When MnCO3 (R-3c) is measured, a = 4.777, c = 15.664 Å (rhodochrosite).
Task: estimate the r²SCAN result for rhodochrosite (manganous carbonate) [R-3c].
Answer: unit cell dimension a 4.767 Å and c-axis lattice parameter 15.55 Å

Task: estimate the LDA result for an As5Ga4In(100) slab [I-4] (4.6 Å slab).
Answer: ionisation energy 4.83 eV

Experimentally, bulk SSe5Sn3 (alloy, P-3m1) has an optical gap of 1.41 eV (300 K, piezoreflectance).
Q: What does PBE+rVV10L give for an ultrathin sheet of SSe5Sn3 [R3] (layer count 1)?
A: The theoretical E_gap is 0.84 eV.

Task: estimate the GGA-PBEsol result for the (010) surface of lautite (CuAsS) [Pnma] (5.6 Å film).
Answer: mean nearest-neighbor separation 2.198 Å, slab thickness d between the centres of the outermost atoms 4.060 Å and minimum distance between any two atoms 2.149 Å

Q: What does GGA-PBE give for Al2GaN3 [Cm]?
A: The unit cell dimension a is 11.57 Å, the b-axis length is 3.158 Å, the c-axis lattice parameter is 7.475 Å, the crystallographic density D_x is 4.168 g/cm³, the mean nearest-neighbor separation is 1.911 Å and the conventional unit-cell parameter β is 104.9 °.

Task: estimate the HSE06@PBE result for the (001) face of RuSe2 (ruthenium diselenide) [Pa-3] (8.9 Å slab).
Answer: ionisation energy 5.51 eV

Task: estimate the r²SCAN result for AlGaIn3P5 [R3m].
Answer: cell volume per atom 23.5 Å^3/atom

Task: estimate the GGA-PBE result for BrCl3Cs2I2Ti [Cm] (remark: doubtful: it includes the strain energy of another functional's geometry).
Answer: formation energy from the elements -1.59 eV per atom

Experiment gives SiO2 (phase not stated) an electron affinity of 0.9 eV.
Task: estimate the GGA-PBE result for an α-quartz silicon(IV) oxide(0001) slab [P3121] (9.1 Å slab).
Answer: electron affinity χ 4.35 eV

Task: estimate the GGA-PBEsol result for the (110) surface of NiO [Fm-3m] (4.4 Å film) (remark: not the ground state).
Answer: mean nearest-neighbor separation 1.953 Å, slab thickness d between the centres of the outermost atoms 2.719 Å and minimum distance between any two atoms 1.915 Å

When In (I4/mmm) is measured, the mean surface energy is 0.674 J/m² (high temperature, near melting point).
Q: What does PET-OMAD-S (machine-learned potential) give for the (001) surface of In [I4/mmm] (4.5 Å film) (remark: doubtful)?
A: The surface energy is 0.50 J/m^2.

Task: estimate the r²SCAN result for C at the B position (C_B) in AlB2-type yttrium diboride [P6/mmm] (12.5% C doping).
Answer: density of states within about 0.4 eV of the Fermi energy 0.258 states/eV per atom